Simulation summary

When chalcopyrite ZnSnP₂ is calculated with PBEsol on HSE06 bands + spin-orbit coupling, the mean mobility of electrons over crystal directions at room temperature is 3967 cm²/(V s), the basal-plane component of the electron mobility tensor at room temperature is 4075 cm²/(V s), the c-axis electron mobility μn (300 K) is 3751 cm²/(V s), the μh (300 K, directional average) is 248.2 cm²/(V s), the hole drift mobility μp (⊥ c, T = 300 K) is 252.1 cm²/(V s) and the 300 K hole mobility along the crystallographic c axis is 240.5 cm²/(V s). As measured, it has a hole mobility of 55 cm²/(V s) (295 K) and a hole mobility of 55 cm²/(V s) (chalcopyrite).
We ran PBEsol on HSE06 bands + spin-orbit coupling on cubic Sr2Si [Fm-3m] (+0.8% biaxial strain in the (001) plane) and found that its mean mobility of electrons over crystal directions at room temperature is 65.76 cm²/(V s), its average in-plane electron mobility at room temperature (strain plane) is 66.31 cm²/(V s), its electron drift mobility at room temperature, perpendicular to the strain plane is 64.67 cm²/(V s), its μh (300 K, directional average) is 16.04 cm²/(V s), its mean μp within the strained plane at room temperature is 15.78 cm²/(V s) and its μh (300 K, perpendicular to the strained plane) is 16.56 cm²/(V s).
We ran PBEsol on HSE06 bands + spin-orbit coupling on 2H-SiGe (+2.4% isotropic strain within the (0001) plane) (remark: doubtful) and found that its mean mobility of electrons over crystal directions at room temperature is 5633 cm²/(V s), its average in-plane electron mobility at room temperature (strain plane) is 8113 cm²/(V s), its μh (300 K, directional average) is 2513 cm²/(V s), its mean μp within the strained plane at room temperature is 3044 cm²/(V s) and its μh (300 K, perpendicular to the strained plane) is 1451 cm²/(V s).
We ran PBEsol on HSE06 bands + spin-orbit coupling on half-Heusler TiPdGe (+0.75% isotropic strain within the (110) plane) and found that its mean mobility of electrons over crystal directions at room temperature is 102.0 cm²/(V s), its average in-plane electron mobility at room temperature (strain plane) is 105.0 cm²/(V s), its electron drift mobility at room temperature, perpendicular to the strain plane is 95.94 cm²/(V s), its μh (300 K, directional average) is 93.41 cm²/(V s), its mean μp within the strained plane at room temperature is 64.96 cm²/(V s) and its μh (300 K, perpendicular to the strained plane) is 150.3 cm²/(V s).
When zinc-blende AlN (+2% isotropic strain within the (001) plane) is calculated with PBEsol on HSE06 bands + spin-orbit coupling, the mean mobility of electrons over crystal directions at room temperature is 840.9 cm²/(V s), the average in-plane electron mobility at room temperature (strain plane) is 926.6 cm²/(V s), the electron drift mobility at room temperature, perpendicular to the strain plane is 669.6 cm²/(V s), the μh (300 K, directional average) is 52.06 cm²/(V s), the mean μp within the strained plane at room temperature is 41.74 cm²/(V s) and the μh (300 K, perpendicular to the strained plane) is 72.69 cm²/(V s). When unstrained AlN (P63mc) is measured, the electron mobility is 426 cm²/(V s) and the hole mobility is 14 cm²/(V s) (298 K).
We ran PBEsol on HSE06 bands + spin-orbit coupling on Al₃NAs₂ [No. 119] (-1.5% uniaxial strain parallel to [110]) and found that its mean mobility of electrons over crystal directions at room temperature is 1509 cm²/(V s), its electron mobility μe in the loading direction at room temperature is 1272 cm²/(V s), its mean transverse electron mobility (⊥ to the loading axis, 300 K) is 1628 cm²/(V s), its μh (300 K, directional average) is 265.6 cm²/(V s), its hole mobility parallel to the applied stress at room temperature is 374.2 cm²/(V s) and its mean hole mobility transverse to the applied stress at room temperature is 211.3 cm²/(V s).
When SiC [No. 136] (+1.6% isotropic strain within the (001) plane) is calculated with PBEsol on HSE06 bands + spin-orbit coupling, the mean mobility of electrons over crystal directions at room temperature is 1444 cm²/(V s) and the average in-plane electron mobility at room temperature (strain plane) is 1599 cm²/(V s). Experiment gives unstrained SiC (4H) an electron mobility of 1000 cm²/(V s) (bulk mobility, upper value).
We ran PBEsol on HSE06 bands + spin-orbit coupling on Si₅C₃ [No. 121] (remark: doubtful) and found that its mean mobility of electrons over crystal directions at room temperature is 2702 cm²/(V s), its basal-plane component of the electron mobility tensor at room temperature is 3283 cm²/(V s), its c-axis electron mobility μn (300 K) is 1539 cm²/(V s), its electron mobility μe in the loading direction at room temperature is 1539 cm²/(V s), its mean transverse electron mobility (⊥ to the loading axis, 300 K) is 3283 cm²/(V s) and its μh (300 K, directional average) is 233.1 cm²/(V s).